Computed values

When CMnN2 (R-3m) is calculated with optB88-vdW, the calculated widest gap near the Fermi level is 1.016 eV and the calculated gap between filled and empty levels is 1.016 eV. In the lab, it shows a band gap of 3.4 eV (powder, 295 K, N K-edge X-ray emission and absorption).